Formula, Space group, System, Method, Result, expt.
orthorhombic NbSi, "Cmcm, No. 63", -, DFT (r2SCAN), bulk modulus B 196 GPa, -
CsHPO3F, P-1, -, diffusion Monte Carlo on cohesion (with LDA's fixed nodes), cohesive energy E_coh from diffusion quantum Monte Carlo 4.54 eV per atom, -
monoclinic LiInSi2O6, "C2/c, No. 15", -, hybrid DFT (HSE06), calculated band gap 5.76 eV, -
triclinic Cs2Al2O(PO4)2, "P-1, No. 2", -, hybrid DFT (HSE06), calculated band gap 6.80 eV, -
Y2Pt2In, P4/mbm, -, DFT (r2SCAN), theoretical density 10.32 g/cm³; signed distance to the hull of all other phases (positive above) 30 meV/atom; cohesive energy of the solid 5.59 eV per atom; density of states at the Fermi energy 0.57 per eV per atom, -
MoFe2B4, Immm, -, DFT (r2SCAN), atomic volume 8.4 Å³ per atom, volume = 8.47 Å³/atom (diffraction)
HfZn2Sn, P4/mmm, -, DFT (r2SCAN), bulk modulus B 106 GPa, -
cubic perovskite BaNbO3, -, start: r²SCAN, G0W0 from r2SCAN, quasiparticle renormalization factor Z at E_F from G₀W₀ on top of r²SCAN 0.64; G0W0 band narrowing at the Fermi level (r2SCAN starting point) 9 %; r2SCAN+G0W0 occupied QP bandwidth 1.01 eV, -
Ti3InO, Cmcm, (011) surface, DFT (r2SCAN), workfunction 3.80 eV, -
anti-K2NiF4-type K4OBr2, -, -, hybrid DFT (HSE06), calculated min. direct gap 2.20 eV; calculated band gap with SOC 2.19 eV, -
orthorhombic SrRh2H7, "Cmmm, No. 65", -, derived from the RPA on the volume (on r2SCAN's orbitals), density (RPA) 5.696 g/cm³, -
cubic NbRuBe4, "F-43m, No. 216", -, DFT (r2SCAN), atomic volume 10.3 Å³ per atom, -
cubic Al8SbAs7(311), "F-43m, No. 216", -, DFT (r2SCAN), surface energy σ 1.00 J/m^2, -
monoclinic Bi3SbS6, "P2_1/m, No. 11", -, hybrid DFT (HSE06), calculated band gap 1.51 eV, -
tetragonal Ca2MnO4, "I4/mmm, No. 139", -, "PBEsol+DMFT at 600 K, paramagnetic", highest DMFT-calculated instantaneous local moment along the quantization axis 3.10 Bohr magnetons; maximum persistent local magnetic moment along one axis in the paramagnetic state (DMFT) 2.89 Bohr magnetons; paramagnetic DMFT band gap 1.6 eV, -
orthorhombic Mg2NiH4, "Imm2, No. 44", -, DFT (r2SCAN), atomic volume 9.3 Å³ per atom, Mg2NiH4 (C2/m): volume = 9.81 Å³/atom (diffraction)